DFT results

SrPd$_{3}$Au$_{2}$ (P6/mmm) | PBEsol | formation energy: -0.46 eV atom⁻¹
BeO (F$\bar{4}$3m) | AM05 | cell volume per atom: 6.9 Å^3/atom; vs observed: BeO (P63mc): volume = 6.90 Å³/atom (diffraction)
NiAs-type BeTe (P63/mmc) | PBEsol | formation energy: 0.07 eV atom⁻¹
MgMnNi4Au2N2 (I4/mmm) | HSE06 (remark: not the ground state; doubtful) | cell volume per atom: 12.1 Å^3/atom